Simulation summary

| formula | symmetry | case | observed | method | remark | result |
|---|---|---|---|---|---|---|
| TaZrSe$_2$ | P6$_3$/mmc, No. 194 | - | - | r2SCAN+SOC | - | electronic density of states near the Fermi level (within about 0.2 eV) 1.042 states/eV per atom |
| BaNbO$_3$ | P6$_3$/mmc, No. 194 | - | - | r²SCAN | - | theoretical density 6.521 g/cc; nearest-neighbor distance averaged over all atoms 2.204 Å; a-axis length 5.905 Å; c 14.08 Å; ⟨d$_{NN}$⟩ (Nb site, 6-fold coordination) 2.055 Å |
| Cd2Be4Se3Te3 | P3m1 | - | - | MS-B86bl | - | heat of formation -0.47 eV atom⁻¹ |
| Na2NiCrF7 | Imma | -1.5% biaxial strain in the (001) plane | - | PBE0 | - | maximum atom-resolved spin moment 2.898 Bohr magnetons |
| Ba$_3$BiO | Pm-3m, No. 221 | (111)-plane biaxial strain: +2% | - | MN12-SX | - | calculated E$_{gap}$ 0.00 eV |
| K$_2$TeBr$_6$ | I4/m, No. 87 | - | K2TeBr6 (Fm-3m): volume = 34.47 Å³/atom (diffraction) | GGA-PBEsol | - | mean atomic volume 33.0 A^3/atom |
| SrPdAs$_2$O$_6$ | R3m, No. 160 | - | - | GGA-PBEsol | doubtful | total (electronic + ionic) dielectric constant 7.7 |
| Zr$_4$HfMoN$_6$ | C2/m, No. 12 | - | - | HSE | - | mean atomic volume 13.3 A^3/atom |
| Li2TeCl6 | P-31m | P-31m order with 33% unlike pairs | - | rev-vdW-DF2 | - | mean atomic volume 21.6 A^3/atom |
| Sr2PtCoSi2 | P-4m2 | - | - | optB88-vdW | doubtful: it relaxed to a cell whose proportions differ from the given one's by over 8% | incompressibility 35 GPa |
| Ca2Cu3AlPb4 | P-4m2 | - | - | DFT-LDA | doubtful: it includes the strain energy of another functional's geometry | heat of formation -0.12 eV atom⁻¹ |
| Pb$_5$ZnSTe$_5$ | P3m1, No. 156 | - | - | GGA-PBEsol | - | reciprocal of the direction-averaged inverse hole effective mass 0.815 mₑ |